Simulation summary

Compound  Symmetry  Method  Average volume per atom [Å³/atom]  measured
TaO(AsO4)  Pnma  HSE06  16  -
Ca2Au3In5  Cmc2_1  r2SCAN+rVV10  23  -
Ca2LuRuO6  P2_1/c  r²SCAN  12  -
Hf4Zr4N5  Pmm2  r²SCAN  15  -
Na2Mg3Mo4O16  P1  r²SCAN  14  -
TbFe4Al8  I4/mmm  r²SCAN  15  -
Mg4HgS5  Cmc21  r²SCAN  23  -
IrVO5  C2/c  r²SCAN  13  -
V4AlC3 MAX phase  P63/mmc  r²SCAN  10  -
Zr3Ta2C5  C2/m  r²SCAN  12  -
Mg3Te2Se  Cc  r2SCAN+rVV10  31  -
H-LaBO3  P21/m  r²SCAN  13  volume = 12.86 Å³/atom (diffraction)